First-principles data

| crystal | symmetry | functional | volume [Å³ per atom] | experiment |
|---|---|---|---|---|
| AlPtNi$_{12}$Cu$_{2}$ | I4/mmm | PBEsol | 11 | - |
| SrYAu2Zn2 | P-3m1 | PBEsol | 22 | - |
| Pb$_{2}$CdO$_{2}$Br$_{2}$ | C2/m | r2SCAN+rVV10 | 23 | - |
| TaAsSe | Immm | r2SCAN+SOC | 19 | - |
| LiLuTe2 | P-3m1 | HSE06 | 28 | - |
| ordered Zn$_{0.5}$Hg$_{0.5}$GePAs | P1 | r2SCAN | 22 | - |
| Zn3Al3As2PS3 | Cm | LDA | 20 | - |
| Ru$_{2}$TaVO$_{8}$ | Imm2 | MACE-MPA-0 (machine-learned potential) | 11 | - |
| stannite-type copper zinc tin sulfide | - | vdW-DF-cx | 20 | Cu2ZnSnS4 (I-4): volume = 20.02 Å³/atom (293 K, diffraction) |
| ordered CdS$_{0.25}$Se$_{0.5}$Te$_{0.25}$ | Amm2 | r2SCAN | 30 | - |
| TaMoSi | Pnma | PBEsol | 15 | - |
| Fr$_{4}$ZrTe$_{4}$ | Fmm2 | HSE06 | 54 | - |
| SrCa2Ga9 | R-3m | LDA | 19 | - |
| Y$_{4}$Ir$_{2}$Pd | R-3m | PET-MAD-S 1.6 (machine-learned potential) | 23 | - |
| W$_{4}$NbMoGe$_{4}$Si$_{8}$ | Amm2 | SevenNet-0 (machine-learned potential) | 15 | - |
| Ti$_{3}$Co$_{2}$Al$_{3}$ | P-62m | PBEsol | 14 | - |